Band gap: calculated and measured

Na3PS4 (P-421c)
- lab: 4.05 eV (powder, UV-vis diffuse reflectance)
- calculated, HSE06@PBE: 3.21 eV
- calculated, DFT-PBEsol: 2.06 eV
- calculated, DFT (LDA): 1.97 eV

B20 CoGe (P213)
- lab: 0 eV (metallic, no gap)
- calculated, DFT-PBE: 0.00 eV
- calculated, PBE0: 0.00 eV
- calculated, DFT-r2SCAN: 0.00 eV

Nd2O2S (P-3m1)
- lab: 4.28 eV (optical gap, at an unstated temperature)
- calculated, DFT-PBEsol: 0.00 eV
- calculated, DFT-HSE06: 3.54 eV
- calculated, DFT-r2SCAN: 1.45 eV

Rb2LiVO4 (Cmc21)
- lab: 3.8 eV (orthorhombic Cmc21, powder, UV-vis-NIR diffuse reflectance)
- calculated, GW (G0W0 from r2SCAN): 6.95 eV
- calculated, DFT-r2SCAN: 4.39 eV
- calculated, DFT-PBE: 3.91 eV

ZrSeS (P-3m1)
- lab: 1.46 eV (single crystal, n-type, approximate)
- calculated, vdW-DF3-opt2: 0.49 eV
- calculated, DFT-r2SCAN: 0.62 eV
- calculated, DFT-PBE: 0.00 eV

CeIr2 (Fd-3m)
- lab: 0 eV (a metal, no gap)
- calculated, DFT-PBEsol: 0.00 eV
- calculated, DFT-PBE: 0.00 eV
- calculated, DFT-r2SCAN: 0.00 eV

low-temperature Mg2NiH4
- lab: 1.68 eV (low-temperature monoclinic, powder, resistivity and reflection)
- calculated, GW (G0W0 from r2SCAN): 2.50 eV
- calculated, DFT-r2SCAN: 1.91 eV
- calculated, DFT-HSE06: 2.50 eV

delta-Ga (R-3m)
- lab: 0 eV (a metal, no gap)
- calculated, DFT-r2SCAN: 0.00 eV

alpha-HgS (P3121)
- lab: 2.03 eV (α, direct)
- calculated, DFT-r2SCAN: 1.92 eV
- calculated, DFT-HSE06: 2.52 eV

hexagonal Pr2O3
- lab: 3.8 eV (hexagonal)
- lab: 3.9 eV (single crystal, optical absorption edge)
- calculated, LDA (VWN): 0.00 eV
- calculated, r2SCAN+U, with Pr³⁺ and U = 5 eV, on the r2SCAN structure: 3.44 eV
- calculated, DFT-PBE: 0.00 eV

Bi12SnO20 (I23)
- lab: 2.86 eV (powder, 295 K, diffuse reflectance)
- calculated, GW (G0W0 from r2SCAN): 3.74 eV
- calculated, DFT-PBEsol: 2.24 eV
- calculated, DFT-r2SCAN: 2.85 eV

Cd2GeO4 (Pnma)
- lab: 3.15 eV (powder, photoelectrolysis spectra)
- calculated, G0W0 from r2SCAN: 3.62 eV
- calculated, DFT-HSE06: 3.06 eV
- calculated, DFT-r2SCAN: 1.97 eV